Mg3Mn3CoO8 [C2/m] by PBE+U => volume per atom 10.5 A^3/atom
GaAl3N4 [P-43m] by DFT (r2SCAN) => volume per atom 10.7 A^3/atom
MnNiB2P2 [Pm], +1.2% biaxial strain in the (010) plane by MACE-MPA-0 (machine-learned potential) => ΔE vs. the undeformed cell 2.499 meV per atom, average in-plane stress (tensile positive) 3.075 GPa
Li5TiNAs2 [P4/mmm] by MACE-MPA-0 (machine-learned potential) => lowest zone-center optical phonon frequency (negative if imaginary) -284.1 cm⁻¹
IrPtNi6Si8 [Pm], -1.2% (001) biaxial strain by GFN1-xTB (tight binding) (remark: doubtful: it relaxed to a cell whose proportions differ from the given one's by over 8%) => volume per atom 14.3 A^3/atom
InGa3P4 [P3m1] by DFT-PBE => reciprocal of the direction-averaged inverse hole effective mass 0.264 m0
In2NP [P3m1], +0.75% [11-20]/[0001] shear strain by PET-OMAD-S (machine-learned potential) => ΔE vs. the undeformed cell 0.108 meV per atom, shearing stress (τ) 0.207 GPa
copper(I) gallium oxide (CuGaO2) [Cmc21] by r²SCAN+rVV10 (remark: doubtful) => density of states within about 0.2 eV of the Fermi energy 0.100 states/eV per atom
RbLiTe2 [P63/mmc] by MACE-MPA-0 (machine-learned potential) (remark: without LO-TO splitting) => highest phonon wavenumber at q = 0 (without LO–TO splitting) 199 cm⁻¹
GaAlAsBi [I212121] by PBE0 => calculated Eg 1.16 eV
orthorhombic antimony(III) selenide [Pnma] by r²SCAN+D3(BJ) => electron effective mass 0.37 m0; vs observed: electron mass 2.2 m_e
Sn2ZnO3, two-dimensional crystal by DFT-PBE => electron affinity 2.87 eV
MgFeSe2 [Cm] by DFT-PBE => volume per atom 25.0 A^3/atom
potassium tetrafluoridobromate(III) (KBrF4) [I4/mcm] by DFT (r2SCAN) => enthalpy of formation -1.79 eV per atom; vs observed: formation enthalpy -967.4 kJ/mol, or -1.671 eV/atom (quoted from Shagalov's 2010 dissertation)
MoWSe4, two-dimensional crystal by DFT-PBE => enthalpy of formation -0.63 eV per atom
fluorite-type AuIn2 by DFT-PBEsol => density of states within about 0.2 eV of the Fermi energy 0.350 states/eV per atom, ⟨vF⟩ 11.50 10⁵ m/s